Simulation summary

crystal  space group  case  functional  remark  result  experimental value
Ir5In2Sn5  I4mm  Ge substituting for In, 1 in 6  DFT (r2SCAN)  doubtful: the average over energy may be far from the value at the Fermi level itself, and can even change the other way  density of states within about 0.4 eV of the Fermi energy 0.380 states/eV per atom  -
Cs2NaVO4  P21/m  -  DFT (r2SCAN)  -  mean atomic volume 19.4 Å^3/atom  volume 20.14 Å³/atom (diffraction)
CaRhCu4  F-43m  neutral Rh vacancy, 24-atom cell  HISS  -  density of states within about 0.4 eV of the Fermi energy 0.288 states/eV per atom  -
Mg2CdZnTe4  R3m  (11-20) surface, 6.7 Å film  HISS  -  valence band maximum below the vacuum level 6.22 eV  -
Nb4VC2N3  P3m1  neutral N vacancy (site 3 of 3), 40-atom cell  GAM  -  density of states within about 0.4 eV of the Fermi energy 0.504 states/eV per atom  -
ordered Li3Ba2Ta0.5Nb0.5N4  C2  -  PET-OMAD-S (machine-learned potential)  -  polycrystalline transverse sound velocity 2.526 km/s; Debye temperature derived from elastic moduli 339.0 K  -
Ti6C5F  C2/m  N-on-C substitution (site 2 of 3), 1 in 20  DFT (r2SCAN)  -  density of states within about 0.4 eV of the Fermi energy 0.318 states/eV per atom  -
SrMgPd2  R-3m  -  DFT (PBEsol)  -  lowest optical-branch frequency at the BZ center (negative for an imaginary mode) 84.10 cm^-1  -
Ag2CrO2  -  film with its surfaces parallel to the (10-10) planes, about 10 Å thick, with Cu for the outermost Ag  DFT (r2SCAN)  -  net spin moment 0.56 μB per atom  -
BaWN3  C2/m  (001) surface, 12.4 Å film  DFT (r2SCAN)  -  γ_surf 1.06 J m-2  -
La6Co2Pd  -  (11-20) film, about 14 Å thick ({10-10} on the underlying hexagonal axes)  DFT (r2SCAN)  -  E_vac − EF 2.60 eV  -
praseodymium oxide iodide (PrOI)  Cmme  -  rVV10  -  lattice parameter along the a axis 5.836 Å; unit-cell parameter b 5.838 Å; cell parameter along the c axis 9.087 Å  -
Ag5Sn2  P-1  -  HSE12s  -  density of states within about 0.4 eV of the Fermi energy 0.268 states/eV per atom  -
zirconium(IV) selenide (ZrSe2)  R-3m  freestanding sheet, 3 layers  rVV10  -  harmonic mean of the directional hole effective masses 0.185 mₑ  -
SrPt2SnAs  P2_1/m  (100) surface, 9.1 Å film  DFT (PBEsol)  -  density of states within about 0.2 eV of the Fermi energy 0.523 states/eV per atom  -
CoNi2Sn4  C2/m  (110) surface, 7.6 Å film  r2SCAN+rVV10  doubtful: it includes the strain energy of another functional's geometry  γ_surf 1.46 J m-2  -
WMo2Al  P4_2/mmc  -  PET-OMAD-S (machine-learned potential)  -  mean atomic volume 15.0 Å^3/atom  -
TiPt2Al  -  (110) film, about 8 Å thick, with Ga for the outermost Al  DFT (PBEsol)  doubtful  net spin moment 0.16 μB per atom  -
Bi3InTe6  Cm  Zr-on-Bi substitution (site 3 of 3), 1 in 9  DFT-LDA  doubtful: the moment doesn't fit the electron count, so bands are partly filled on this k-mesh  cell spin magnetic moment 0.769 Bohr magnetons; maximum site-projected spin moment 0.047 Bohr magnetons  -
Pt4Pd5Zn4  I4/m  (110) surface, 20.5 Å film  DFT (r2SCAN)  -  theoretical bandgap energy 0.00 eV  -
A15 Nb3Pt  Pm-3n  V substituting for Pt, 1 in 8  r2SCAN+rVV10  -  density of states within about 0.4 eV of the Fermi energy 0.931 states/eV per atom  -
SrPdPb3  Fmm2  -  DFT (PBEsol)  -  mean atomic volume 28.5 Å^3/atom  -
bct elemental tin  I4/mmm  (101) surface, 7.7 Å film  hybrid DFT (HSE06)  -  E_vac − EF 3.85 eV  Sn (I41/amd): work function 4.3 eV (clean surface)
SrIr5Zn7  C2  Cd-on-Zn substitution (next to 5 Ir, 1 Sr and 4 Zn), 1 in 14  hybrid DFT (HSE06)  -  density of states within about 0.4 eV of the Fermi energy 0.365 states/eV per atom  -
Mo2VSe6  Cm  -  vdW-DF-C09  doubtful: it includes the strain energy of another functional's geometry  formation energy -0.67 eV/atom  -
Sc2RuNi  P4/mmm  (110) surface, 9.0 Å film  hybrid DFT (HSE06)  -  theoretical bandgap energy 0.00 eV  -
Y2Pt6P  R-3m  (0001) surface, 11.3 Å film  PET-OMAD-S (machine-learned potential)  -  γ_surf 1.07 J m-2  -
MnFe2PtNi2  P4mm  (110) surface, 7.4 Å film  hybrid DFT (HSE06)  not the ground state  theoretical bandgap energy 0.00 eV  -
Ag2HgGeS2Se2  Fmm2  (110) surface, 8.6 Å film  optPBE-vdW  -  theoretical Eg^dir 0.818 eV  -
HfTiN  P3m1  -  DFT (r2SCAN)  -  density of states within about 0.2 eV of the Fermi energy 0.835 states/eV per atom; mean Fermi velocity ⟨vF⟩ 2.629 10⁵ m/s  -
CsCl-type CoGa  -  Au-on-Co substitution, 1 in 16  DFT (r2SCAN)  -  density of states within about 0.4 eV of the Fermi energy 0.460 states/eV per atom; spin polarization near the Fermi level 6.91 %; cell spin magnetic moment 9.156 Bohr magnetons; maximum site-projected spin moment 0.852 Bohr magnetons  -
ordered In0.5Al0.5P  I-42d  Cd-on-In substitution, 1 in 8  DFT (r2SCAN)  -  lattice parameter along the a axis 5.670 Å; cell parameter along the c axis 11.38 Å; average nearest-neighbor distance at the 4-coordinate dopant site 2.568 Å; relative change in mean atomic volume -0.010 %  -